r2SCAN meta-GGA predicts that Hg6 In3 Nb2 Ta1 (space group Cmmm) (same cell size and shape as TaNb$_2$Au$_6$In$_3$) has a mean distance to the closest neighbouring atom of 2.898 angstrom and an average Hg-site bond length (12 nearest neighbors) of 2.972 angstrom.

DFT (PBEsol) gives Ag1 Au1 Ca2 (space group P4/mmm) a bulk modulus of 50 GPa.

HSEsol gives Ir1 Li2 Sb1 (space group F$\bar{4}$3m) a V/N of 15 Å³/atom.

SCAN+rVV10 gives In2 N4 Sn1 Zn1 (space group Pm) a computed E$_g$ of 0.0 eV.

Stillinger-Weber (force field) predicts that Cd1 Hg2 Te6 Zn3 (space group P3m1) (remark: without LO-TO splitting) has a highest optical phonon frequency at Γ of 270 cm^-1.

r2SCAN meta-GGA gives As4 Bi1 Ga3 In2 (space group I$\bar{4}$m2) a mass per unit volume of 5.902 g/cc, a mean distance to the closest neighbouring atom of 2.559 angstrom, a lattice parameter along the a axis of 4.203 angstrom, a unit cell dimension c of 30.18 angstrom and an average Bi-site bond length (4 nearest neighbors) of 2.829 angstrom.

rVV10 predicts that VS2 (space group R3m) (-3.6% uniaxial strain along [1-100]) has a net magnetic moment μ of 0.3 μ_B/atom.

GAM predicts that As1 Ga6 P2 Sb3 (space group P3m1) has a lowest zone-center optical phonon frequency (negative if imaginary) of 32.92 cm^-1.

DFT (PBEsol) gives Pb2Hg2Zn3Te7 (space group R3m) a V/N of 34 Å³/atom.

MS0 predicts that C2 K1 S2 (space group I4/mmm) has an average electron effective mass of 1.72 m0.

DFT (PBEsol) predicts that Al5 Ga2 P7 (space group R3m) has an average electron effective mass of 0.34 m0.

DFT-LDA predicts that ordered In$_{0.75}$Ga$_{0.25}$As$_{0.75}$Sb$_{0.25}$ (space group Pm) has a formation energy per atom of -0.2 eV per atom.

r2SCAN meta-GGA predicts that Ca3 Hf2 N6 Zr1 (space group C2/m) (remark: doubtful) has an average electron effective mass of 0.30 m0.

MACE-MPA-0 (machine-learned potential) gives Mg7 S3 Te4 (space group Imm2) a formation energy per atom of -1.1 eV per atom.

r2SCAN meta-GGA gives Cr3 Hf2 Pt1 (space group R$\bar{3}$m) a formation energy per atom of -0.2 eV per atom.

HLE17 predicts that B2 FeV ((001) in-plane biaxial strain of -1%) (remark: doubtful) has a DOS within ~0.2 eV of E$_F$ of 1.101 states/eV per atom, an average Fermi velocity of 3.896 10⁵ m/s and a largest local spin magnetic moment μ$_{spin}$ of 2.502 μB. In experiments on unstrained FeV (Pm-3m), the ordered moment is 0.9 μB (for Fe, ordered alloy, sublattice average, slight atomic disorder, neutron diffraction).

HSE06 hybrid DFT predicts that Ba2 N2 Ni1 (space group Fmmm) has a formation energy per atom of -0.5 eV per atom.

r2SCAN meta-GGA gives As1 N2 Sb1 Zr4 (space group P$\bar{6}$m2) a V/N of 17 Å³/atom.

DFT (PBEsol) predicts that Co1 Pd1 Sn2 (space group P$\bar{3}$m1) (same cell size and shape as CoCuSn$_2$) has a DOS within ~0.2 eV of E$_F$ of 0.582 states/eV per atom, an average Fermi velocity of 5.872 10⁵ m/s, a directionally averaged bare plasma frequency of 6.097 eV, a ħω_p,ab of 6.883 eV, a c-axis Drude plasma frequency of 4.097 eV and a mean ρ$_0$ × λ over crystal directions of 8.977 10⁻¹⁶ Ω m².

DFT-LDA predicts that Ca2 Mg1 N2 (space group C2/m) has a V/N of 17 Å³/atom.

HSE06 hybrid DFT gives Al1 Cu1 Ir1 Pd1 (space group F$\bar{4}$3m) (uniaxially strained by -1% along [110]) a lowest zone-center optical phonon frequency (negative if imaginary) of 157.9 cm^-1.

DFT (PBEsol) predicts that ordered In$_{0.25}$Ga$_{0.25}$Al$_{0.5}$P (space group P$\bar{4}$2m) (uniaxially strained by +1.6% along [001]) has a total energy per atom referenced to zero strain of 1.315 meV per atom and a stress along the uniaxial loading direction (positive for tension) of 1.254 GPa.

PET-OMat-S+D3(BJ) (machine-learned potential) gives S3 Se3 Sn1 W2 (space group Cm) (remark: without LO-TO splitting) a highest optical phonon frequency at Γ of 353 cm^-1.

PET-OMat-S (machine-learned potential) predicts that ordered Mg$_{0.4}$Cd$_{0.6}$S (space group R$\bar{3}$m) has a V/N of 20 Å³/atom.

r2SCAN meta-GGA gives B20 CoSi (space group P213) (remark: without LO-TO splitting) a highest optical phonon frequency at Γ of 446 cm^-1. Experimentally, it has a highest zone-centre phonon of 423.4 cm⁻¹ (B20 cubic, single crystal, 40 K, inelastic neutron scattering).

DFT-LDA predicts that Br1 Cl1 H2 Pb2 Se2 (space group Cm) has an average electron effective mass of 0.68 m0.

DFT (PBEsol) predicts that Cd2 Hg1 S1 Te2 (space group Imm2) has a bulk modulus of 46 GPa.

DFT (PBEsol) predicts that Na1 Rh1 S2 (space group P$\bar{3}$m1) has a lowest zone-center optical phonon frequency (negative if imaginary) of 123.6 cm^-1.

SevenNet-0 (machine-learned potential) gives Ag1 Cd1 Cu1 Se4 Si1 (space group I$\bar{4}$) (remark: without LO-TO splitting) a highest optical phonon frequency at Γ of 367 cm^-1.

HSE06 hybrid DFT predicts that ordered Ga$_{0.25}$Al$_{0.75}$As$_{0.25}$Sb$_{0.75}$ (space group Amm2) has a first-shell Sb bond distance (max.) of 2.675 angstrom.

DFT (PBEsol) predicts that CaPd2Au4 (space group I4/mmm) has an electron-phonon resistivity at 300 K of 10 μΩ·cm.

r2SCAN meta-GGA gives N1 Y3 Zn1 (space group Pm$\bar{3}$m) (same cell size and shape as MgY$_3$N) a DOS within ~0.2 eV of E$_F$ of 0.830 states/eV per atom.